Calculations on A15 V3Sn in Pm-3n with DFT-PBE yield a volume of 15 Å³/atom. Measurements on V3Sn (Pm-3n) find a volume of 15.44 Å³/atom (diffraction). With DFT-HSE06, we obtain for BaNiO₂ in Cmcm a calculated least direct gap of 2.68 eV. With DFT-r2SCAN, we obtain for Li₂BaSn in Pmmn a volume of 28 Å³/atom. With DFT-r2SCAN, we obtain for ordered Rb₀.₂₅Li₀.₇₅Br in Pmn2₁ a formation energy of -1.8 eV/atom. With DFT-r2SCAN, we obtain for ScMoB₄ in Cmmm a magnetic moment of 0.0 μB/atom. With DFT-r2SCAN, we obtain for Ga₂B₃P₅O₂₀ in C2 a formation energy of -2.4 eV/atom. Calculations on K₂Cd₃Te₄ in C222 with HSEsol yield a calculated least direct gap of 1.89 eV, a density of 5.00 g/cm³ and an energy above competing phases of 41 meV/atom. In experiments on K2Cd3Te4 (orthorhombic), the density is 4.93 g/cm³ (193 K, calculated from X-ray cell). Calculations on NaCl-type PrN with PET-OMat corrected by r²SCAN yield a mean linear thermal expansion from 300 K to 1200 K in dynamics under a potential corrected by DFT of 10.9 10⁻⁶/K, a size of the mean linear thermal expansion from 300 to 1200 K of 10.9 10⁻⁶/K and a largest less least expansion among the cell's axes, from 300 K to 1200 K, in dynamics under a potential corrected by DFT of 0.0 10⁻⁶/K. With DFT-r2SCAN, we obtain for Y6Ni2Sn in Immm a density of 5.50 g/cm³, an energy above competing phases of 35 meV/atom, a cohesive energy of 4.55 eV/atom and a states at Fermi level of 0.76 per eV per atom. Calculations on TiFeCoSn in R3̄m with DFT-r2SCAN yield a density of 8.31 g/cm³, an energy above competing phases of 54 meV/atom, a cohesive energy of 4.58 eV/atom and a states at Fermi level of 0.32 per eV per atom. With DFT-r2SCAN, we obtain for 6H-CaAlSi a formation energy of -0.4 eV/atom. Calculations on RaGa₂Cl₈ in P422 with DFT-HSE06 yield a calculated least direct gap of 5.35 eV. Calculations on Ba₂CrCl₆ in P1̄ with r²SCAN+rVV10 yield a volume of 27 Å³/atom. Calculations on BaSn₅ in P6/mmm with DFT-r2SCAN yield a volume of 30 Å³/atom. With DFT-HSE06, we obtain for CsMgI₃ in I4/mcm a calculated band gap of 2.6 eV. Experimentally, CsMgI3 (CsNiCl3 type, P63/mmc) has a band gap of 4.8 eV (approximate value). With DFT-r2SCAN, we obtain for LiPF₆ in R3̄ a volume of 11 Å³/atom.